DFT results

Pd₃In₂PCl (#160), at 2.5 GPa by PBEsol => atomic volume 18.1 A^3/atom
CuCrAsI (#160) by RPBE => DOS within ~0.2 eV of EF 0.207 states/eV per atom, mean magnitude of the group velocity on the Fermi surface 2.215 10⁵ m/s, spin polarisation in the vicinity of the Fermi level 99.73 %, maximum site-projected spin moment 3.217 Bohr magnetons
orthorhombic barium titanate, +1% biaxial strain in the (001) plane, other dimensions held by PBE => average nearest-neighbor distance ⟨dNN⟩ 2.070 angstrom, minimum first-shell coordination distance d_min of O 1.845 angstrom, maximum first-shell O–neighbour separation r_max 2.026 angstrom
SiO2 (Ima2) by non-SCC DFTB (tight binding) => atomic volume 16.8 A^3/atom; vs expt.: SiO2 (P3121): volume 12.56 Å³/atom (diffraction)
InB₅N₆ (#189) by PET-OMat-S+D3(BJ) (machine-learned potential) => atomic volume 9.9 A^3/atom
NbMoN₂ (#25) by SevenNet-0 (machine-learned potential) => incompressibility 284 GPa
dicobalt silicide (#194), at 8 GPa by AM05 => DOS within ~0.2 eV of EF 0.867 states/eV per atom
VNiSi (#216) by PBEsol => net spin moment 0.29 Bohr magnetons per atom